Computed values

HSE06 hybrid DFT predicts that Sr2GeO4 (#33) has a magnetic moment of 0.00 Bohr magnetons per atom.
r2SCAN+U predicts that a (0 0 1)-oriented surface of MnVO4 (#74) has an E_ads(H) on an anion of -0.95 eV.
r2SCAN meta-GGA gives Mo2OsB2 (P4/mbm) an average volume per atom of 11.1 Å³/atom.
r2SCAN meta-GGA gives Rh2Ge (#225) an average volume per atom of 15.4 Å³/atom. Measurements on Rh2Ge (Pnma) find a volume of 13.73 Å³/atom (diffraction).
r2SCAN meta-GGA predicts that fergusonite NdNbO4 has an average volume per atom of 13.4 Å³/atom. In experiments on it, the volume is 13.22 Å³/atom (diffraction).
RPBE predicts that a (0 1 0)-oriented surface of RuIrO4 (#65) has a ΔE_OH* (RPBE) of 0.15 eV, a ΔE_OOH* (RPBE) of 3.09 eV and a RPBE adsorption energy difference (OH minus OOH) of -2.936 eV.
r2SCAN meta-GGA gives KPtAs (#194) a bulk modulus B0 of 54 GPa.
r2SCAN meta-GGA predicts that Nb5B6 (#65) has a formation enthalpy of -0.84 eV per atom.
G0W0 from HSE06 predicts that InAsTe3 (#11) (start: HSE06) has a smallest direct quasiparticle gap from G0W0 on top of HSE06 of 0.54 eV and a minimum direct gap minus fundamental gap (G0W0 on HSE06) of 0.41 eV.
r2SCAN meta-GGA gives the (001) surface of Sc2CuGa8 (P4/mmm) a work function Φ of 4.48 eV.
DD-RSH-CAM gives B1 MgO a calculated excess of the smallest direct bandgap over the fundamental bandgap at the DD-RSH-CAM level of 0.00 eV.
r2SCAN meta-GGA gives the F(i) defect in ScTi2N (#65) a binding energy (BE) of one additional F atom of 4.40 eV, a relaxation volume of one F interstitial of 4.5 Å³ and a ΔM_tot of the cell on adding one F atom of 0.00 μB.
r2SCAN+rVV10 gives CaY2Pd2 (#148) (spin-unpolarized) a density ρ of 5.89 g/cm³, a cohesive energy per atom of 4.63 eV per atom and a total density of states (TDOS) at EF of 0.883 per eV per atom.
r2SCAN meta-GGA gives RhPd2 (I4/mmm) a magnetic moment of 0.75 Bohr magnetons per atom.
r2SCAN meta-GGA predicts that cubic Mg2Sn has a shear modulus G of 37 GPa and an E-modulus of 87 GPa. Measurements on Mg2Sn (Fm-3m) find a shear modulus of 34.2 GPa (single crystal, isotropic average of measured single-crystal elastic constants).
r2SCAN meta-GGA gives Ni2HfSb (#194) a magnetic moment of 0.00 Bohr magnetons per atom.
r2SCAN meta-GGA predicts that HfTiN (P-3m1) has an average volume per atom of 14.0 Å³/atom.
r2SCAN meta-GGA gives a (0 0 1)-oriented surface of RbFe2P2 (#139) (remark: may be polar) a specific surface energy of 0.78 J/m^2.
r2SCAN meta-GGA predicts that CsErCdTe3 (Cmcm) has a shear modulus G of 13 GPa and an E-modulus of 32 GPa.
HSE06 hybrid DFT predicts that Al72PO72N23 (P3m1) has a calculated band gap of 4.34 eV.
PBE0 predicts that Ag7MgAu8F32 (#97) has a formation enthalpy of -1.27 eV per atom.
a hydrogen-like model (on r2SCAN+rVV10's band mass) predicts that interstitial Cl in Hg3ZnS4 (P-43m) (remark: a hydrogen-like estimate) has a donor level below the CBM of 0.00 eV and a deepest defect energy level (above the VBM or below the CBM, whichever is closer) of 0.00 eV.
r2SCAN, calibrated predicts that Fe2AlO6 (#150) (element: Fe) has a δIS(⁵⁷Fe) of -0.07 mm/s.
r2SCAN meta-GGA gives the F(i) defect in RuO3 (#182) (remark: with one O atom pushed out of its site) a relaxation volume of one F interstitial of 10.9 Å³.